compound, space group, system, lab value, theory, remark, result
FHfN, R-3m, -, -, PBEsol, -, lowest zone-center optical phonon frequency (negative if imaginary) 115.7 cm⁻¹; average high-frequency dielectric constant 5.500; zero-frequency electronic refractive index (directional average) 2.345; double refraction (ne − no) -0.307
TiCuRhGa, I-4m2, on the lattice of TiIrRhGa, -, PBEsol, -, "basal-plane ρλ 13.21 10⁻¹⁶ Ω m²; bulk resistivity × MFP, c direction 18.62 10⁻¹⁶ Ω m²"
Hf₂Sb, Fmmm, -, -, HSE06, -, average volume per atom 21.9 Å³/atom
palladium selenite, P2₁/m, "biaxial ε∥ = -1.6%, (001) plane", "unstrained PdSeO3 (P21/m): volume 15.14 Å³/atom (193 K, diffraction)", LDA, -, average volume per atom 13.9 Å³/atom
AgP₂Pt₅Y₂, I4mm, -, -, PET-MAD-S 1.6 (machine-learned potential), -, transverse acoustic velocity vT in polycrystalline form 2.110 km/s; Debye temperature ΘD from the average sound velocity 270.3 K
SnV₂, I4/mmm, "biaxial ε∥ = -2%, (100) plane", -, HSE06, -, electronic density of states near the Fermi level (within about 0.2 eV) 0.409 states/eV per atom; ⟨vF⟩ 4.712 10⁵ m/s; strain energy 8.677 meV per atom; average in-plane stress (σxx + σyy)/2 (tensile > 0) -5.057 GPa
Cu₂Nb, I4/mmm, -, -, vdW-DF, -, average volume per atom 14.7 Å³/atom
TaIrNiAl, R3m, -, -, HISS, -, electronic density of states near the Fermi level (within about 0.4 eV) 0.495 states/eV per atom
CdHgSe₃Zn, Cc, -, -, LDA, doubtful: it includes the strain energy of another functional's geometry, formation energy per atom -0.45 eV atom⁻¹
corundum V2O3, R-3c, -1% biaxial strain in the (10-10) plane, -, MACE-MPA-0 (machine-learned potential), without LO-TO splitting, top zone-centre optical mode 653 cm⁻¹
AsBiLa₃Sb, C2/c, -, -, HISS+SOC, -, electronic density of states near the Fermi level (within about 0.4 eV) 0.111 states/eV per atom
HfO₈SrV₂, C2/m, +1.5% uniaxial deformation along [001], -, r2SCAN, -, calculated minimum direct energy gap 3.560 eV
C₆HfTa₂W₃, P4mm, -, -, SCAN+rVV10, doubtful: it includes the strain energy of another functional's geometry, formation energy per atom -0.21 eV atom⁻¹
CdRu₂Ti₆Zn₃, I4mm, -, -, r2SCAN, -, average volume per atom 15.5 Å³/atom
Ca₂LiOP, P4/mmm, -, -, r2SCAN, -, direction-averaged hole mass mh (harmonic mean) 0.235 mₑ
Hf₂NiRh, P4/mmm, -, -, r2SCAN, -, lowest zone-center optical phonon frequency (negative if imaginary) 76.48 cm⁻¹
vacancy-ordered double perovskite cesium zirconium bromide, Fm-3m, -, -, PBEsol+D3(BJ)-ATM, -, lowest zone-center optical phonon frequency (negative if imaginary) 36.54 cm⁻¹; average high-frequency dielectric constant 3.986; zero-frequency electronic refractive index (directional average) 1.996; double refraction (ne − no) 0.000
Li₂NO₄Tl, I-42m, -, -, LDA, doubtful: it includes the strain energy of another functional's geometry, formation energy per atom -1.21 eV atom⁻¹
As₃Ga₃InN, Amm2, -, -, HSE06, -, calculated band-gap energy 0.00 eV
KGeP, R3m, -, -, PET-OMAD-S (machine-learned potential), -, lowest zone-center optical phonon frequency (negative if imaginary) 96.79 cm⁻¹
MoV₄W₃, Fmmm, -, -, optB86b-vdW, -, electronic density of states near the Fermi level (within about 0.4 eV) 0.940 states/eV per atom
Mg₅S₄Te, R3m, -, -, PBEsol, without LO-TO splitting, top zone-centre optical mode 394 cm⁻¹
Co₂Fe₇, P-31m, -, -, r2SCAN, -, electronic density of states near the Fermi level (within about 0.2 eV) 1.521 states/eV per atom
zirconium(IV) nitride, R-3m, -, Zr3N4 (I-43d): volume 10.94 Å³/atom (diffraction), BEEF-vdW, -, average volume per atom 12.5 Å³/atom
AuCsF₆Rb, Cm, "biaxial ε∥ = +3%, (010) plane", -, HSE06, -, average volume per atom 19.9 Å³/atom
AlCaF₆, Fm-3m, -, -, PET-MAD-S 1.6 (machine-learned potential), -, average volume per atom 16.5 Å³/atom
Cu₂O₄Sr, I4₁/a, -, -, PBEsol, doubtful, direction-averaged hole mass mh (harmonic mean) 6.597 mₑ
F₄K₂O₂W, C2/m, -, -, WC, -, calculated minimum direct energy gap 2.481 eV
Br₃GaRb, C2/m, -, -, PBEsol, without LO-TO splitting, top zone-centre optical mode 304 cm⁻¹
CaCd₂Cs₂S₄, C2/m, -, -, PET-MAD-S 1.6 (machine-learned potential), -, lowest zone-center optical phonon frequency (negative if imaginary) 40.03 cm⁻¹
AgCuGa2S2Te2, C2, -, -, LDA, -, average volume per atom 23.2 Å³/atom
BaCl₄Sr, P4/nmm, 2/2 superlattice, -, PBEsol, -, average high-frequency dielectric constant 3.037; mean phonon thermal conductivity κph at a temperature of 300 K 1.925 W m-1 K-1; κ_lat ⊥ c at 300 K 2.036 W m-1 K-1; phonon thermal conductivity along the c-axis at 300 K 1.701 W m-1 K-1; lattice thermal conductivity (κxx + κyy + κzz)/3 at 300 K with one isotope per element 1.939 W m-1 K-1; zero-frequency electronic refractive index (directional average) 1.743